{"formula": "8H-CSi", "case": "-3% strain applied along the [1-100] axis", "xc": "DFT-LDA", "volume [Å³/atom]": 10.0, "observed": "unstrained CSi (8-layer polytype, P63mc): volume = 10.34 Å³/atom (diffraction)"}
{"formula": "tetradymite-type Bi2Se2Te", "xc": "SCAN+rVV10", "volume [Å³/atom]": 30.6, "observed": "volume = 29.43 Å³/atom (diffraction)"}
{"formula": "CN5Ta6", "sg": "P-31m", "xc": "HSE12", "volume [Å³/atom]": 10.5}
{"formula": "orthorhombic Bi2S3", "case": "-2.4% strain applied along the [001] axis", "xc": "optB88-vdW", "volume [Å³/atom]": 25.2, "observed": "unstrained Bi2S3 (Pnma): volume = 24.91 Å³/atom (diffraction)"}
{"formula": "In2STe2", "sg": "Imm2", "xc": "HSE", "volume [Å³/atom]": 34.4}
{"formula": "Au", "sg": "I4/mmm", "xc": "optB88-vdW", "volume [Å³/atom]": 18.2, "observed": "Au (Fm-3m): volume = 16.96 Å³/atom (diffraction)"}
{"formula": "ordered In0.4Ga0.2Al0.4As", "sg": "R3m", "xc": "r2SCAN+D3(BJ)-ATM", "volume [Å³/atom]": 24.7}
{"formula": "BaPtSi3", "sg": "I4mm", "xc": "r2SCAN+SOC", "volume [Å³/atom]": 19.7}
{"formula": "Pt2S6W", "sg": "C2/m", "xc": "rVV10", "volume [Å³/atom]": 20.4}
{"formula": "Zr2TaSi6", "sg": "C222", "xc": "PET-OMat-S (machine-learned potential)", "volume [Å³/atom]": 16.0}
{"formula": "BaBiCaPb", "sg": "Pmmm", "xc": "HSE", "volume [Å³/atom]": 34.8}
{"formula": "HfSe2", "sg": "Pbca", "xc": "MACE-MPA-0 (machine-learned potential)", "volume [Å³/atom]": 22.7}
{"formula": "Ag2CuPt3", "sg": "P-3m1", "case": "+1% strain applied along the [11-20] axis", "xc": "EAM (force field)", "volume [Å³/atom]": 14.6}
{"formula": "NiPdZn10", "sg": "C2/m", "xc": "DFT-LDA", "volume [Å³/atom]": 12.5}
{"formula": "Al3GaN6Sc2", "sg": "P3m1", "xc": "PET-OMAD-S (machine-learned potential)", "volume [Å³/atom]": 9.4}
{"formula": "TiTe2", "sg": "Fd-3m", "xc": "mBEEF", "volume [Å³/atom]": 28.9, "observed": "TiTe2 (P-3m1): volume = 26.76 Å³/atom (diffraction)"}